DFT results

crystal; symmetry; system; method; remark; result; measured
HfSnSi2O8; I-4, #82; -; HSE06@PBE; -; theoretical direct gap Eg,dir 4.861 eV; -
c-BN; -; (001)-plane biaxial strain: +2%; DFT (PBE); -; "volumetric mass density 3.354 g/cc; ⟨dNN⟩ 1.586 angstrom; distance from boron to the closest atom in its first coordination shell 1.586 angstrom; largest B–ligand distance in the first coordination shell 1.586 angstrom; perpendicular strain ε⊥ along the (001) normal -0.879 %"; unstrained BN (cubic (c-BN), F-43m): density = 3.49 g/cm³
SnGe7; Amm2; -; r2SCAN meta-GGA; -; enthalpy of formation 0.13 eV atom⁻¹; -
CaB6; Pm-3m, #221; -; DFT (PBEsol); -; mean atomic volume 10.1 A^3/atom; volume = 10.17 Å³/atom (diffraction)
Cd2SnGeO6; R3; on the lattice of Zn2SnGeO6; DFT (PBE); doubtful; orientationally averaged effective hole mass (harmonic average) 1.892 m₀; -
SrAl2ZrO6; R32; -; HSE06@PBE; -; theoretical electronic band gap 5.54 eV; -
wurtzite MgTe; P63mc; -; DFT (PBEsol); -; "elastic stiffness constant C33 56.17 GPa; elastic stiffness constant C44 9.86 GPa"; -
In3AlGaN2P3; Cm, #8; -; SevenNet-l3i5 (machine-learned potential); -; "polycrystalline shear modulus in the Voigt-Reuss-Hill approximation 31.00 GPa; Young's modulus E in the Hill approximation 82.84 GPa"; -
LiOH; P4/nmm, #129; -; PBE+D3(BJ); -; theoretical electronic band gap 4.36 eV; -
beta-Sn3N4; P6_3/m, #176; -; WC; doubtful: the gap is so narrow that the bands may be crossed or inverted; theoretical direct gap Eg,dir 0.049 eV; Sn3N4 (γ, spinel, Fd-3m): band gap = 1.6 eV (direct, approximate)
8H-SiC; -; +1.5% [11-20] uniaxial strain; HSE06 hybrid DFT; -; theoretical direct gap Eg,dir 3.830 eV; unstrained SiC (cubic, F-43m): smallest direct gap = 6.0 eV (300 K)
PbZnS2; R3m, #160; -; DFT (PBE); -; mean atomic volume 27.5 A^3/atom; -
Ga4In2N3Sb3; Cm, #8; -; PBEsol+D3(BJ); -; theoretical electronic band gap 0.00 eV; -
NbMoN2; P-3m1, #164; -; DFT (PBE); -; "density of electronic states g(E) within roughly 0.2 eV on either side of the Fermi level 0.397 states/eV per atom; avg. Fermi velocity vF 5.931 10⁵ m/s"; -
GaAl6P7; Cm; -2% biaxial strain in the (010) plane; MACE-MPA-0+D3(BJ) (machine-learned potential); -; "E(ε) − E(0) 9.329 meV atom⁻¹; mean biaxial stress (tension positive) -3.713 GPa"; -
ordered Hf0.5Zr0.5PI0.5Cl0.5; -; freestanding sheet; r2SCAN meta-GGA; -; valence band maximum below the vacuum level 5.80 eV; -
ordered Hf0.5Zr0.5SiO4; C2/m, #12; -; DFT (PBE); doubtful: it includes the strain energy of another functional's geometry; enthalpy of formation -2.94 eV atom⁻¹; -
CaMnF4; I4/mcm, #140; (001)-plane biaxial strain: -2.4%; DFT (PBE); -; "lattice constant a 5.328 angstrom; length of lattice vector c 10.94 angstrom; volumetric mass density 3.658 g/cc; ⟨dNN⟩ 2.136 angstrom; distance from manganese to the closest atom in its first coordination shell 2.093 angstrom; largest Mn–ligand distance in the first coordination shell 2.093 angstrom"; -
BaSc2ZrO6; P4/mmm, #123; lattice fixed to that of BaAl2ZrO6; DFT (PBEsol); -; theoretical electronic band gap 1.14 eV; -
MnSnO3; R3c, #161; (0001)-plane biaxial strain: -2%; DFT (PBEsol); -; "E(ε) − E(0) 8.909 meV atom⁻¹; mean biaxial stress (tension positive) -6.088 GPa"; -
Mo2Nb2Se3Te5; -; sheet; PBE+D3(BJ); doubtful; work function Φ 4.72 eV; -
NaCl-type CeO; -; (111)-plane biaxial strain: -1.5%; r2SCAN meta-GGA; doubtful; density of electronic states g(E) within roughly 0.2 eV on either side of the Fermi level 0.899 states/eV per atom; -
Ge3ZrSn2O9; Cmmm, #65; -; MACE-MPA-0 (machine-learned potential); without LO-TO splitting; ω_max(Γ) 798 cm^-1; -
WSTe; Pm, #6; -2% [010] uniaxial strain; PBE+D3(BJ); -; mean atomic volume 21.2 A^3/atom; -
B2 RuAl; Pm-3m, #221; (001)-plane biaxial strain: -1.2%; MACE-MPA-0 (machine-learned potential); -; lowest optical phonon frequency at Γ (imaginary shown as negative) 297.1 cm^-1; -
ScBi2FeO6; R3, #146; -; PBEsol+U; "not the ground state; doubtful"; electron band mass 3.33 m₀; -
YInGaN3; Imm2, #44; lattice fixed to that of YInAlN3; HSE06@PBE; -; theoretical direct gap Eg,dir 1.953 eV; -
CrTi4NbN6; P-3m1, #164; +1% [0001] uniaxial strain; HSE06 hybrid DFT; -; magnetic moment 0.16 μB per atom; -
HfGeSi2O8; Imm2, #44; -; r2SCAN meta-GGA; -; theoretical electronic band gap 3.42 eV; -
ZnSnPSb; Pmm2; -; DFT (PBE); -; enthalpy of formation -0.08 eV atom⁻¹; -
Li2MgMn3O8; R-3m, #166; (0001)-plane biaxial strain: -1.6%; DFT (PBEsol); -; largest on-site spin moment 2.711 μB; unstrained Li2MgMn3O8 (cation-ordered cubic spinel, P4332): ordered moment = 3 μB (powder, for Mn, 1.8 K, SQUID magnetisation isotherm up to 7 T)
TaTiNb2Cu4; P4mm, #99; under an applied pressure of 4 GPa; r2SCAN meta-GGA; -; mean atomic volume 14.5 A^3/atom; -